Simulation summary

formula; space group; case; theory; remark; result; measured
S4SnZr; C2/m; -; vdW-DF-cx; doubtful: it includes the strain energy of another functional's geometry; heat of formation -1.06 eV per atom; -
alpha-Bi2SeO5; Aem2; -4.5% biaxial strain in the (100) plane; DFT (LDA); -; conduction-band effective mass 0.66 m0; -
tetradymite-type Sb2SeTe2; R-3m; +0.8% (0001) biaxial strain; PET-OMAD-S+D3(BJ) (machine-learned potential); -; softest optical mode frequency at q = 0 (negative if unstable) 55.24 cm⁻¹; -
β-gallium(III) selenide; -; -2.25% (001) biaxial strain; DFT-PBEsol; -; theoretical minimum direct energy gap 1.095 eV; unstrained Ga2Se3 (Cc): band gap = 2.28 eV (optical absorption edge)